HSEsol gives the (10-10) surface of 4H-SiC (P63mc) (8.0 Å film, hydrogen-capped) a calculated band gap of 3.67 eV. In experiments on bulk SiC (4H polytype, P63mc), the band gap is 3.26 eV.